crystal & space group & measured & method & formation energy [eV/atom] \\
\hline
cubic LuWO$_2$ & Fm$\bar{3}$m & - & DFT-r2SCAN & -1.00 \\
orthorhombic Lu$_2$Ni$_3$Si$_5$ & Ibam & - & DFT-PBE & -0.74 \\
orthorhombic Rh$_3$B & Pnma & - & DFT-r2SCAN & -0.20 \\
tetragonal Gd$_2$Ir$_5$Be$_2$Sn & P4/mbm & - & DFT-r2SCAN & -0.73 \\
orthorhombic TlGeAsTe & Pmn2$_1$ & - & r2SCAN+rVV10 & -0.10 \\
rhombohedral Fe$_9$Co$_4$Si$_3$ & R$\bar{3}$m & - & DFT-r2SCAN & -0.28 \\
Cs7Co2O6(O2)2 & Cm & - & r2SCAN+U & -1.26 \\
calcite LuBO$_3$ & R$\bar{3}$c & - & DFT-r2SCAN & -3.32 \\
tetragonal LiBS$_2$O$_8$ & P$\bar{4}$ & - & DFT-r2SCAN & -1.75 \\
monoclinic HgMnWBr$_7$ & C2 & - & r2SCAN+U+rVV10 & -0.75 \\
trigonal LiBeOF & P$\bar{3}$m1 & - & DFT-r2SCAN & -2.98 \\
monoclinic K$_2$NaNi$_3$O$_6$ & P2/m & - & r2SCAN+U & -1.21 \\
rhombohedral Sn$_2$P$_2$S$_6$ & R$\bar{3}$ & - & rev-vdW-DF2 & -0.29 \\
Ba2YCu3O7 & Pmmm & formation enthalpy -2660 kJ/mol, or -2.12 eV/atom (solution calorimetry) & DFT-PBE & -1.81 \\
orthorhombic Mg$_2$SiO$_4$ & Fddd & Mg2SiO4 (forsterite, Pnma): formation enthalpy -2176.9 kJ/mol (298 K) & r2SCAN+U & -3.07 \\
tetragonal VIr$_4$ & I4/m & - & DFT-PBE & -0.31 \\